1. wurtzite BeO in P63mc, -2.4% uniaxial strain along [1-100]: PET-OMat-S (machine-learned potential) volume per atom 7.0 Å^3/atom [experiment: unstrained BeO (P63mc): volume = 6.90 Å³/atom (diffraction)]
2. hexagonal Ag3Pt in P63/mmc, no. 194, started as P63/mmc: DFT-PBEsol volume per atom 17.7 Å^3/atom
3. rhombohedral TiMgCl6 in R-3, no. 148: DFT-r2SCAN volume per atom 22.5 Å^3/atom
4. tetragonal W4Ta3 in I4/mmm, no. 139: DFT-HSE06 volume per atom 16.6 Å^3/atom
5. LaY2RhPd2Al3 in Amm2: MACE-MPA-0 (machine-learned potential) volume per atom 20.9 Å^3/atom
6. monoclinic Al2GaScP4 in C2/m, no. 12: DFT-r2SCAN volume per atom 17.0 Å^3/atom
7. rhombohedral Mo2Cr4V in R-3m, no. 166: MACE-MPA-0 (machine-learned potential) volume per atom 13.3 Å^3/atom
8. Ba2CuPd3Zn4 in C222: PET-OMat-S (machine-learned potential) volume per atom 21.6 Å^3/atom